First-principles data

O6PbRuTe [P312, trigonal], +2% biaxial strain in the (0001) plane by PBEsol -> net magnetic moment 0.2 μB per atom
Cu2SrTe2 [I4/mmm, tetragonal] by PET-MAD-S 1.6+D3(BJ) (machine-learned potential) -> formation energy -0.7 eV per atom
AuBaInZn [R3m, rhombohedral] by HSE06 -> formation energy -0.5 eV per atom
Mn2Si2Y [Fmmm, orthorhombic] by r2SCAN -> lattice constant a 5.490 Å, lattice constant b 5.491 Å, lattice constant c 10.49 Å, density 5.356 g/cm³, mean distance to the nearest neighbour 2.510 Å, mean distance from Si to its 5 nearest neighbours 2.403 Å [observed: Mn2Si2Y (ThCr2Si2 type, I4/mmm): density 5.18 g/cm³ (powder, 293 K, from lattice constants, neutron diffraction)]
CoMn3Ni4 [P4/mmm, tetragonal], +2.4% uniaxial strain along [110], other dimensions held by PBEsol (remark: not the ground state) -> lowest optical phonon at the zone centre (negative if imaginary) 89.12 cm⁻¹
MgS2Zn [Pna21, orthorhombic], -0.5% biaxial strain in the (001) plane by r2SCAN -> theoretical band gap 3.5 eV
S3Ti [Cmcm, orthorhombic], +1.5% biaxial strain in the (010) plane by HSE06+D3(BJ) -> theoretical smallest direct gap 0.997 eV, energy relative to the unstrained cell 3.658 meV/atom, mean in-plane stress, positive in tension 2.576 GPa [observed: unstrained S3Ti (P21/m): optical gap 1.0 eV (rounded literature value)]
K2Na2Cd4BiAs3 [I4mm] by PBEsol -> volume 27 Å³ per atom
AsGaN2Sb2 [P3m1, trigonal] by MS-B86bl (remark: doubtful: the gap is so narrow that the bands may be inverted) -> hole mass (harmonic mean over directions) 0.377 m_e
TaNb3AsP3 [Pmm2] by r2SCAN (remark: without LO-TO splitting) -> highest zone-center phonon frequency 393 cm⁻¹
Al2As4BGa [Pmm2, orthorhombic] by PBEsol -> volume 20 Å³ per atom
1T-HfS2, +1.5% shear strain between [1-100] and [11-20] by rVV10 (remark: without LO-TO splitting) -> highest zone-center phonon frequency 323 cm⁻¹ [observed: unstrained HfS2 (1T, P-3m1): highest zone-centre phonon 337.4 cm⁻¹ (single crystal, 300 K, Raman scattering)]
HfNi4Si4Ta [Cmmm, orthorhombic] by r2SCAN -> formation energy -0.6 eV per atom
AlB2GaN4 [Pm, monoclinic] by PBEsol -> volume 8 Å³ per atom
Ge5S5SnTe [P3m1, trigonal] by PBEsol -> volume 22 Å³ per atom
Er2LaTl [P4/mmm, tetragonal] by PBEsol -> net magnetic moment 1.2 μB per atom
Hf2MoP5Ta2 [P-6m2, hexagonal] by PET-OMat-S (machine-learned potential) -> formation energy -0.9 eV per atom
W4S3Se5 [P3m1] by PET-OMAD-S+D3(BJ) (machine-learned potential) -> volume 18 Å³ per atom
Ga2NSb [Pmc21, orthorhombic] by r2SCAN -> volume 19 Å³ per atom
AgMgZr [P4/nmm, tetragonal] by r²SCAN+SOC -> formation energy -0.1 eV per atom
Br2S2Ti [C2/m, monoclinic] by PET-OMat-S+D3(BJ) (machine-learned potential) -> bulk modulus 24 GPa
CsSrInI6 [P312] by PBEsol -> bulk modulus 8 GPa
Ca4Sn2TeSe5 [C2/m] by HSE06 -> formation energy -1.5 eV per atom
Bi2CdK2Rb2 [R-3m, rhombohedral] by PBEsol -> formation energy -0.3 eV per atom